Computed values

Calculations on Os4Ir2B5 (P63/mmc) with r²SCAN yield a mean atomic volume of 11 Å3/atom.

As measured, FeSb2O4 (P42/mbc) has a volume of 15.60 Å³/atom (diffraction). Calculations on schafarzikite (FeSb₂O₄) with r2SCAN+U+rVV10 yield a mean atomic volume of 16 Å3/atom.

With r²SCAN, we obtain for Cs₄TeS (P4/mmm) a mean atomic volume of 52 Å3/atom.

With r2SCAN+D4, we obtain for TiZnBi₂O₆ (C2/m) a mean atomic volume of 16 Å3/atom.

Calculations on SnTa₄As₅ (C2/m) with r2SCAN+rVV10 yield a mean atomic volume of 19 Å3/atom.

With r²SCAN, we obtain for Mo5Ge3 (I4/mcm) (no spin) a mean atomic volume of 15 Å3/atom.

With r²SCAN, we obtain for ZrGaO₄ (P-1) a mean atomic volume of 12 Å3/atom.

With r²SCAN, we obtain for Ga₂La₂BaAs₄ (P-1) a mean atomic volume of 28 Å3/atom.